At the DD-r2SCANH level, In₄Si₃GeO₁₄ (P1) shows a calculated bandgap energy of 6.07 eV. At the AM05 level, Sc₂RuNi (P4/mmm) shows a min. optical phonon freq. at Γ (imag. as negative) of 144.7 cm-1. At the hybrid DFT (HSE06) level, Mn₃FeB₄ (Pm) (remark: doubtful) shows an average volume per atom of 9.0 Å³/atom. According to rVV10, V₂MoWO₁₀ (P4̄) (remark: not the ground state) has a G_VRH of 30.90 GPa, an aggregate Young's modulus Y (VRH) of 70.59 GPa, a highest zone-center phonon frequency of the computed cell of 947.1 cm-1, a max. atomic spin moment m_s of 0.667 Bohr magnetons, a ΔH_mix relative to VMoO₅ (P4/n) and VWO₅ (P4/n) of 0.171 meV atom⁻¹ and a Hill-averaged Poisson ratio of 0.142. At the DFT-PBEsol level, NaRhF₆ (R3̄) (under biaxial strain of -2.4% in the (0001) plane) shows a total magnetic moment per atom of 0.25 Bohr magnetons per atom. At the DFT (LDA) level, B2 RuAl (Pm3̄m) (under biaxial strain of +1.5% in the (110) plane) shows an average volume per atom of 13.2 Å³/atom. In the lab, unstrained RuAl (Pm-3m) shows a volume of 13.39 Å³/atom (diffraction). According to SevenNet-0 (machine-learned potential), TaNbGe (Fmmm) (+2% uniaxial strain along [001]) (remark: without LO-TO splitting) has a highest optical phonon frequency at Γ of 243 cm-1. At the DFT (LDA) level, Zn2Si (Fm-3m) (-1% biaxial strain in the (001) plane) (remark: without LO-TO splitting) shows a highest optical phonon frequency at Γ of 265 cm-1. At the PET-OMat-S (machine-learned potential) level, Na₂LaBiTe₃S (Pm) shows a polycrystalline transverse sound velocity of 1.622 km s⁻¹ and a Θ_D (elastic) of 168.8 K. According to DFT (r2SCAN), TiPtSi (F-43m) (remark: without LO-TO splitting) has a highest optical phonon frequency at Γ of 295 cm-1. According to optB86b-vdW, Ba₄SnSiSe₈ (Pm) (remark: doubtful: it includes the strain energy of another functional's geometry) has an E_f of -1.45 eV atom⁻¹. According to DFT-PBEsol, LiTiIrSn (F4̄3m) has an elastic tensor component C44 of 101.2 GPa, a Hill-averaged Poisson ratio of 0.298, an aggregate compressional wave velocity V_P of 5.053 km s⁻¹, a polycrystalline transverse sound velocity of 2.712 km s⁻¹ and a Θ_D (elastic) of 364.0 K. According to r2SCAN+rVV10, MgPbS₂ (P6₃mc) has an average volume per atom of 25.4 Å³/atom. At the DFT (r2SCAN) level, MgCd₂Sc₆In₃ (C2/m) (remark: doubtful: the cell and its end members may not have kept one structure) shows a ΔH_mix relative to MgSc₂In (P4/mmm) and CdSc₂In (P4/mmm) of 0.509 meV atom⁻¹. According to DFT-PBEsol, Ca₂HgPb (Fm3̄m) (in the Ca₂HgGe lattice) (remark: without LO-TO splitting) has a highest optical phonon frequency at Γ of 200 cm-1. According to r2SCAN+SOC, CuAu2AsTe4 (I-42m) has an average volume per atom of 29.2 Å³/atom.